{"formula": "potassium sodium sulfide (K5NaS3)", "sg": "P-62m", "xc": "DFT-r2SCAN", "calculated band-gap energy [eV]": 1.85}
{"formula": "ordered Ge0.25Si0.75C", "sg": "P3m1", "case": "on the lattice of PbSi3C4", "xc": "LAK", "calculated band-gap energy [eV]": 2.74}
{"formula": "perovskite lanthanum lutetium oxide", "case": "+3% uniaxial strain along [001]", "xc": "PBE0@PBE", "calculated band-gap energy [eV]": 8.03, "experimental value": "LaLuO3 (Pnma): optical gap = 5.6 eV (at an unstated temperature, on a single crystal)"}
{"formula": "nickel tantalate (NiTa2O6)", "sg": "P-1", "xc": "DFT-PBEsol", "calculated band-gap energy [eV]": 0.91}